Calculations on tetragonal Pb2HfSnO6 in I4/m with SevenNet-l3i5 (machine-learned potential) (remark: without LO-TO splitting) yield a highest Γ-point phonon frequency of 736 1/cm. Calculations on rock-salt magnesium sulphide with PBEsol (remark: without LO-TO splitting) yield a highest Γ-point phonon frequency of 245 1/cm. In experiments on MgS (Fm-3m), the highest zone-centre phonon is 240 cm⁻¹ (infrared spectroscopy).